Calculations on W4Zn3MgO16 [C2, No. 5] with PBEsol yield a mean atomic volume of 11.0 Å3/atom.
Calculations on NbTaGe [P-62m, No. 189] with PET-OMat-S (machine-learned potential) yield a mean atomic volume of 17.3 Å3/atom.
With PET-OMAD-S+D3(BJ) (machine-learned potential), we obtain for C6H5NO3 [P21/m, No. 11] (at 4 GPa) a mean atomic volume of 8.0 Å3/atom. Experimentally, C6H5NO3 (P21/m) at ambient pressure has a volume of 9.91 Å³/atom (125 K, diffraction).
With Stillinger-Weber (force field), we obtain for Zn2Hg2CdSe5 [R3m, No. 160] (R3m order with 25% unlike pairs) a mean atomic volume of 25.7 Å3/atom.